Formula  Space group  Case  Theory  Remark  Theoretical lowest direct bandgap [eV]  observed
TaBiYKO6  P4mm  -  HSE06@PBE  -  3.555  -
ordered Hg0.5Zn0.5S  P3m1  -  HSE06@PBE  -  1.304  -
CuBr-IV  -  +1.5% (001) biaxial strain  PBE+D3(BJ)  doubtful: the cell may not be fully relaxed  0.858  unstrained CuBr (cubic, F-43m): band gap 2.94 eV (300 K, direct)
PbSn4S5  I4/mmm  on the lattice of PbSn4Se5  r²SCAN  -  0.276  -
ordered Na0.25Li0.75H  Pmmm  -  HSE06@PBE  -  4.530  -
m-ZrLi2O3  -  -1% (001) biaxial strain  RPBE  -  3.881  unstrained ZrLi2O3 (C2/c): smallest direct gap 5.5 eV (powder, UV-vis diffuse reflectance)
AlYO3  R32  -  HSE06  -  5.888  -
Al3P2As  I-4m2  -  PBE0  -  3.297  -